Task: estimate the PET-OMat-S (machine-learned potential) result for AuNi₂CdN (P4/mmm).
Answer: elastic stiffness constant C44 9.82 GPa and polycrystalline Poisson's ratio ν (Hill average) 0.403

Q: What does r2SCAN+rVV10 give for ZrMn2S6 (P-3m1)?
A: The heat of formation is -1.18 eV atom⁻¹.

Task: estimate the PBEsol+SOC result for NbVZrN₃ (P3m1).
Answer: calculated band gap 0.00 eV

Q: What does PBEsol give for PbFe₃Ge₂ (P-6m2)?
A: The D(E) averaged from about 0.2 eV below to about 0.2 eV above E_F is 0.859 states/eV per atom, the spin polarisation near the Fermi level is -35.34 %, the Voigt–Reuss–Hill shear modulus is 51.39 GPa, the Hill-averaged Young's modulus is 136.9 GPa, the elastic stiffness constant C11 is 241.4 GPa and the elastic stiffness constant C12 is 121.7 GPa.

Q: What does AM05 give for Hf₂Te (I4/mmm) (on the lattice of Ti2Te)?
A: The D(E) averaged from about 0.2 eV below to about 0.2 eV above E_F is 0.647 states/eV per atom and the mean Fermi speed is 5.586 10⁵ m/s.

Q: What does r2SCAN+rVV10+SOC give for GaHf₂ (I4/mcm)?
A: The V/N is 19.3 Å3/atom.
In experiments on it, the volume is 19.74 Å³/atom (diffraction).

Q: What does HSE06 give for CsRb2As (Fm-3m)?
A: The calculated band gap is 1.20 eV.

Task: estimate the HSE06 result for Sn₄Se₅S₃ (Cm).
Answer: V/N 25.8 Å3/atom